Simulation summary

L21 TiCu2Al (at p = 4 GPa) was studied in PET-OMAD-S (machine-learned potential), where its polycrystalline longitudinal sound velocity equals 5.849 km s⁻¹, its aggregate shear-wave velocity VS equals 2.912 km s⁻¹ and its Debye temperature (elastic) equals 415.4 K. Within CHGNet 0.3.0 (machine-learned potential), niccolite (NiAs) (+1.5% uniaxial deformation along [0001], cell otherwise fixed) is found to have a min. optical phonon freq. at Γ (imag. as negative) of -44.21 cm⁻¹. Within LDA, rock-salt CaS (Fm-3m) is found to have an average volume per atom of 21.6 Å^3/atom. As measured, it has a volume of 23.03 Å³/atom (diffraction). TaNbN (P4/nmm) was studied in r2SCAN, where its average volume per atom equals 13.1 Å^3/atom. Within PBEsol, K4IF3 (Pm-3m) is found to have a D_calc of 2.512 g cm⁻³, a mean NN distance of 3.041 Å, a unit-cell parameter a of 6.082 Å, an average distance from I to its 6 nearest neighbors of 3.041 Å and an average distance from F to its 6 nearest neighbors of 3.041 Å. Within PBE, NaCl is found to have an effective mass of electrons of 0.40 m_0. GaAlP2 (P-4m2) was studied in PBEsol, where its enthalpy of formation equals -0.49 eV per atom. Within r2SCAN, NbCo2Al (P4/mmm) (lattice parameters set to NbRu2Al values) is found to have a magnetic moment per atom of 0.56 μ_B/atom. Experimentally, unstrained NbCo2Al (Fm-3m) has a saturation moment per atom of 0.3375 μB. WMoN2 (P-6m2) was studied in PET-OMat-S (machine-learned potential), where its enthalpy of formation equals -0.31 eV per atom. Within PBEsol, GaBPSb (P3m1) (+2% biaxial strain in the (0001) plane) is found to have a (0001) out-of-plane strain of -0.419 %. CaPd2Si2 (I4/mmm) (lattice parameters set to SrPd2Si2 values) was studied in PBEsol, where its mean NN distance equals 2.631 Å and its average distance from the Ca site to its 16 nearest neighbors equals 3.269 Å. CaZn2Sb2 (P-3m1) (biaxially strained by -1.5% in the (0001) plane, cell otherwise fixed) was studied in r2SCAN+D4, where its theoretical bandgap equals 0.32 eV. In experiments on unstrained CaZn2Sb2 (P-3m1), the band gap is 0.26 eV (polycrystal, thermal gap from the Seebeck maximum). Within mBJ, NaN3 (R-3m) (+3% uniaxial strain along [0001], other dimensions held) is found to have a mh* (harmonic average over directions) of 3.184 m_0. MgZn2O3 (I-4m2) (+2% biaxial strain parallel to (100)) was studied in LDA, where its theoretical minimum direct band gap equals 1.220 eV. As measured, MgZn2O3 (alloy, P63mc) has a band gap of 3.99 eV (film, optical transmission). Rb4IF3 (Pm-3m) was studied in PBEsol, where its average volume per atom equals 32.5 Å^3/atom. Within WC, CuAg2Sn (Fm-3m) is found to have a theoretical bandgap of 0.00 eV. MgZnO2 (R3m) (+1.5% biaxial strain parallel to (0001)) was studied in PET-MAD-S 1.6 (machine-learned potential), where its min. optical phonon freq. at Γ (imag. as negative) equals 126.3 cm⁻¹. Within revPBE, B1 NbC (+0.8% biaxial strain parallel to (001)) is found to have a theoretical bandgap of 0.00 eV. When unstrained NbC (NaCl type, Fm-3m) is measured, the band gap is 0 eV (a metal, no gap). Within PBEsol, hcp Ag (+0.5% biaxial strain parallel to (0001)) is found to have a unit-cell parameter a of 2.886 Å, a lattice parameter c of 4.661 Å, a D_calc of 10.65 g cm⁻³, a mean NN distance of 2.865 Å, a shortest Ag–neighbor distance in the first coordination shell of 2.865 Å and a maximum first-shell Ag–neighbour separation r_max of 2.886 Å. As measured, unstrained Ag (P63/mmc) has a = 2.93, c = 4.79 Å (diffraction). As measured, unstrained Ag (phase not stated) has a density of 10600 kg/m³ (100 K). Within PBE, LaRu2Si2 (I4/mmm) is found to have an average volume per atom of 18.1 Å^3/atom. wurtzite ZnS (P63mc) (initial structure: wurtzite) was studied in GW (G₀W₀@PBE), where its theoretical minimum direct band gap equals 3.439 eV. Measurements on it find a band gap of 3.91 eV (2H, 2 K, gap at Gamma). TiAg2Al (P4mm) was studied in WC, where its average DOS within approximately ±0.2 eV of the Fermi level equals 0.619 states/eV per atom and its average band velocity magnitude at EF equals 3.894 10⁵ m/s. c-BP (+2.4% uniaxial deformation along [111], cell otherwise fixed) was studied in PBE, where its strain energy equals 8.149 meV atom⁻¹ and its uniaxial stress (+ tensile, − compressive) equals 9.178 GPa. Mg2SiO4 (Fd-3m) (at 7.5 GPa) was studied in vdW-DF-C09, where its average volume per atom equals 9.2 Å^3/atom. As measured, Mg2SiO4 (Fd-3m) at ambient pressure has a volume of 9.36 Å³/atom (diffraction).